Computed values

Within PET-MAD-S 1.6 (machine-learned potential), trigonal TaSi4C5 (P3m1) is found to have an atomic volume of 11.1 Å3/atom.

LaMnAl6 (P4/mmm) was studied in HSE06 hybrid DFT (remark: doubtful), where its atomic volume equals 19.9 Å3/atom.

tetragonal MgCu2TiTe4 (I-4) was studied in r2SCAN meta-GGA, where its atomic volume equals 28.7 Å3/atom.

monoclinic PdNiGe2 (P21/m) (ε_[001] = -1.2%, uniaxial) was studied in PET-MAD-S 1.6 (machine-learned potential), where its atomic volume equals 14.7 Å3/atom.

Within DFT (PBEsol), PdPt2Sb2 (R-3m) (+1% uniaxial strain along [11-20]) is found to have an atomic volume of 19.5 Å3/atom.

cubic Ca2ScSbO6 (Fm-3m) was studied in r2SCAN meta-GGA, where its atomic volume equals 12.7 Å3/atom.

Within r²SCAN+D3(BJ), trigonal Ga4Al4Se7S (P3m1) is found to have an atomic volume of 24.3 Å3/atom.

tetragonal ZrTiCu (P4/nmm) was studied in SevenNet-l3i5 (machine-learned potential), where its atomic volume equals 17.1 Å3/atom.

ScTiMn2Cu8Ga4 (I4/mmm) was studied in PET-OMat-S (machine-learned potential), where its atomic volume equals 13.7 Å3/atom.

Within HSE06 hybrid DFT, trigonal CsKSeF6 (P312) is found to have an atomic volume of 22.9 Å3/atom.

Within DFT (PBEsol), monoclinic Cs3RhF6 (C2/m) (ε_[010] = -1%, uniaxial) is found to have an atomic volume of 20.9 Å3/atom.

hexagonal CuCN (P6mm) was studied in BLYP (remark: doubtful: it relaxed to a cell whose proportions differ from the given one's by over 8%), where its atomic volume equals 19.5 Å3/atom.

Within r2SCAN meta-GGA, tetragonal Pt2Pd8MgInGe2 (I4/mmm) ((001) in-plane biaxial strain of +1.2%) is found to have an atomic volume of 16.1 Å3/atom.

trigonal CdV2O6 (P-31m) was studied in DFT (PBEsol), where its atomic volume equals 11.1 Å3/atom. Measurements on CdV2O6 (C2/m) find a volume of 12.01 Å³/atom (diffraction).

AgIn3P2Se2 (P-4m2) was studied in DFT (PBEsol), where its atomic volume equals 26.3 Å3/atom.

orthorhombic LaNi4Al (Cmmm) was studied in r2SCAN meta-GGA, where its atomic volume equals 14.6 Å3/atom.